Computed values

With CHGNet 0.3.0+D3(BJ) (machine-learned potential), we obtain for AlN (at 2.5 GPa) a volume of 10.3 A^3/atom. In the lab, AlN (P63mc) at ambient pressure shows a volume of 10.43 Å³/atom (diffraction).
With GFN1-xTB (tight binding), we obtain for SnGe [P63mc] a volume of 28.3 A^3/atom.
Calculations on a sheet of Zr2VWSe8 with LDA (remark: not the ground state; doubtful) yield a largest atomic spin magnetic moment of 1.015 Bohr magnetons.
With LDA, we obtain for dhcp Al [P6<sub>3</sub>/mmc] a volume of 15.8 A^3/atom. When Al (Fm-3m) is measured, the volume is 16.41 Å³/atom (diffraction).
With PBE, we obtain for orthorhombic TlFePr [Pnma] an a of 8.026 Å, a unit cell dimension b of 4.879 Å and a unit-cell parameter c of 7.311 Å.
Calculations on tetragonal BSbO<sub>4</sub> [I4<sub>1</sub>/amd] with r2SCAN (remark: doubtful: it includes the strain energy of another functional's geometry) yield a formation energy from the elements of -1.86 eV/atom.
Calculations on Ga2AlNSb2 [I-4m2] (+2% biaxial strain in the (110) plane, other dimensions held) with PET-MAD-S 1.6 (machine-learned potential) yield an energy relative to the unstrained structure of 8.050 meV/atom and a mean in-plane normal stress in the tension-positive convention of 2.796 GPa.
With LDA, we obtain for NiAs-type CrSb [P6<sub>3</sub>/mmc] an average DOS within approximately ±0.2 eV of the Fermi level of 0.546 states/eV per atom, a Fermi velocity averaged over the Fermi surface of 4.684 10⁵ m/s, a spin polarisation of the electronic states near the Fermi level of 36.72 % and a largest atomic spin magnetic moment of 3.199 Bohr magnetons. As measured, it has an ordered moment of 2.7 μB (hexagonal, for Cr, neutron diffraction).
With PET-OMAD-S (machine-learned potential), we obtain for monoclinic Mo<sub>5</sub>ZrN<sub>6</sub> [C2/m] (+3% biaxial (010) strain at constant perpendicular cell length) an energy relative to the unstrained structure of 42.25 meV/atom and a mean in-plane normal stress in the tension-positive convention of 20.70 GPa.
With HSE06@PBE, we obtain for a two-dimensional crystal of ordered PbTe<sub>0.5</sub>Se<sub>0.5</sub> a calculated lowest direct band-gap energy E<sub>dir</sub> of 1.400 eV.
With optB88-vdW, we obtain for orthorhombic Al<sub>2</sub>GaBN<sub>4</sub> [Pmm2] (at 4 GPa) a hole effective mass (harmonic mean over directions) of 1.275 m_0.
Calculations on Ba4CaO5 [I4/mmm] (+0.8% biaxial strain in the (100) plane) with rigid-ion Morse (force field) yield an energy relative to the unstrained structure of 0.858 meV/atom and a mean in-plane normal stress in the tension-positive convention of 0.872 GPa.